We ran r2SCAN+rVV10 on TaNb3Te8 (P-6m2) and found that its mean atomic volume is 27.5 Å3/atom.
We ran r²SCAN on triclinic Hf7 O56 P16 Ta1 (P1, #1) and found that its mean atomic volume is 14.7 Å3/atom.
We ran r2SCAN+rVV10 on rhombohedral Cs1 Sb1 Te2 (R-3m, #166) and found that its mean atomic volume is 38.8 Å3/atom.
We ran r²SCAN on K4IrO5 (I4) and found that its mean atomic volume is 17.4 Å3/atom.
When orthorhombic Ce1 Ga1 Ni1 (Pnma, #62) is calculated with r²SCAN, the mean atomic volume is 18.3 Å3/atom.
We ran r2SCAN+U on monoclinic O4 Ru1 Zn1 (P2/c, #13) and found that its mean atomic volume is 10.6 Å3/atom.
When cubic manganese nitrate (Pa-3, #205) is calculated with HSE06+D3, the mean atomic volume is 12.4 Å3/atom. Experiment gives it a volume of 11.85 Å³/atom (diffraction).
When triclinic Li1 O10 V4 (P-1, #2) is calculated with r2SCAN+U, the mean atomic volume is 12.4 Å3/atom.
We ran r²SCAN on trigonal Ga2 Li3 Ni4 (P-3m1, #164) and found that its mean atomic volume is 11.4 Å3/atom.
We ran HSE on orthorhombic As2 Cs2 Pt1 (Cmcm, #63) and found that its mean atomic volume is 34.9 Å3/atom.
When hexagonal Hf1 Sc1 (P-6m2, #187) is calculated with r²SCAN, the mean atomic volume is 23.2 Å3/atom.
When hexagonal Hf5 Pb3 (P63/mcm, #193) is calculated with r²SCAN, the mean atomic volume is 22.7 Å3/atom.